How well do first-principles methods describe LiBaBO3 (P21/c)?

Volume. Calculations give 12.6 Å³/atom with r²SCAN and 12.52 Å³/atom with the RPA on the volume (on r2SCAN's orbitals). In the lab it is 12.51 Å³/atom (diffraction).